Computed values

Sc<sub>2</sub>O<sub>2</sub>Te in P-3m1, trigonal by AM05 => mean atomic volume 16 Å³/atom
Ca<sub>4</sub>AsSbO in I4mm, tetragonal by MACE-MPA-0 (machine-learned potential) => mean atomic volume 25 Å³/atom
PoGa<sub>2</sub>Se<sub>4</sub> in I4/m, tetragonal by PBEsol => mean atomic volume 26 Å³/atom
NbV<sub>3</sub>O<sub>10</sub> in Pm, monoclinic by SCAN+rVV10 => mean atomic volume 12 Å³/atom
Ag2ZrCl6 in R-3 by PET-MAD-S 1.6 (machine-learned potential) => mean atomic volume 25 Å³/atom
LaRh<sub>2</sub>Zn<sub>2</sub>B in P4/mmm, tetragonal by AM05 => mean atomic volume 16 Å³/atom
In<sub>2</sub>Ga<sub>2</sub>S<sub>3</sub>Te in P3m1, trigonal by rVV10 => mean atomic volume 27 Å³/atom
CdHg<sub>4</sub>Se<sub>3</sub>Te<sub>2</sub> in Imm2, orthorhombic by PET-OMat-S (machine-learned potential) => mean atomic volume 33 Å³/atom
K<sub>4</sub>SiGeP<sub>4</sub> in I222, orthorhombic by r2SCAN => mean atomic volume 28 Å³/atom
dibarium germanate in I4/mmm, tetragonal, -1% uniaxial deformation along [001] by MACE-MPA-0 (machine-learned potential) => mean atomic volume 15 Å³/atom
Ni<sub>2</sub>CuAl<sub>3</sub> in P-3m1, trigonal by HSE06 => mean atomic volume 12 Å³/atom
In<sub>5</sub>Ge in Cmmm, orthorhombic by PBEsol => mean atomic volume 24 Å³/atom
Be<sub>4</sub>CdTe<sub>5</sub> in I-4m2, tetragonal by PET-OMAD-S (machine-learned potential) => mean atomic volume 24 Å³/atom
W2V2CN3 in Cmmm by optPBE-vdW => mean atomic volume 10 Å³/atom
beta-trisilicon tetranitride by SG4 => mean atomic volume 10 Å³/atom; vs measured: volume = 10.40 Å³/atom (295 K, diffraction)
antimony tritelluride in Fdd2, orthorhombic by r2SCAN => mean atomic volume 35 Å³/atom; vs measured: Sb2Te3 (R-3m): volume = 31.24 Å³/atom (diffraction)
MgPb<sub>2</sub>SSe<sub>2</sub> in Cmc2<sub>1</sub>, orthorhombic by r2SCAN => mean atomic volume 28 Å³/atom
TaNb<sub>2</sub>V<sub>2</sub> in Cmcm, orthorhombic by PET-MAD-S 1.6 (machine-learned potential) => mean atomic volume 16 Å³/atom
RbBrF2 in R-3m by SevenNet-l3i5 (machine-learned potential) (remark: doubtful: it relaxed to a cell whose proportions differ from the given one's by over 8%) => mean atomic volume 27 Å³/atom
rock salt hafnium monocarbide in Fm-3m, cubic, ε<sub>biax</sub> = +2% in the (111) plane by PET-OMAD-S (machine-learned potential) => mean atomic volume 13 Å³/atom
Sc<sub>2</sub>SSeH<sub>2</sub> in P-3m1, trigonal by SCAN => mean atomic volume 13 Å³/atom
MgNi3S4 in P-43m by BEEF-vdW => mean atomic volume 18 Å³/atom
Ba<sub>2</sub>AlAsO<sub>6</sub> in Fm-3m, cubic by MACE-MPA-0 (machine-learned potential) => mean atomic volume 12 Å³/atom
Ga<sub>7</sub>P<sub>4</sub>As<sub>2</sub>Sb in R3m, rhombohedral by PBEsol => mean atomic volume 22 Å³/atom
α-N in Pa-3, at 3 GPa by rev-vdW-DF2 => mean atomic volume 15 Å³/atom
InGa<sub>2</sub>P<sub>3</sub> in I-4m2, tetragonal, ε<sub>biax</sub> = +2.4% in the (001) plane by MS1 => mean atomic volume 23 Å³/atom
BaSr<sub>5</sub>Si<sub>2</sub>O<sub>10</sub> in Fmm2, orthorhombic, ε<sub>biax</sub> = -3.6% in the (001) plane by rigid-ion Morse (force field) => mean atomic volume 15 Å³/atom
Fe4AlGe3 in Im-3m by PBEsol => mean atomic volume 11 Å³/atom
silver aluminum diselenide in P-4m2, tetragonal, ε<sub>biax</sub> = +1.5% in the (001) plane by PBEsol+D3(BJ) => mean atomic volume 24 Å³/atom; vs measured: unstrained AgAlSe2 (I-42d): volume = 23.83 Å³/atom (diffraction)
Rb<sub>2</sub>HfCl<sub>4</sub>Br<sub>2</sub> in I4/m, tetragonal by r2SCAN+D3(BJ)-ATM => mean atomic volume 30 Å³/atom
BaCa2Zn2 in Cmmm by PET-OMat-S (machine-learned potential) => mean atomic volume 34 Å³/atom
nickel(II) selenide in Fm-3m, cubic by r2SCAN => mean atomic volume 15 Å³/atom; vs measured: NiSe (P63/mmc): volume = 15.55 Å³/atom (diffraction)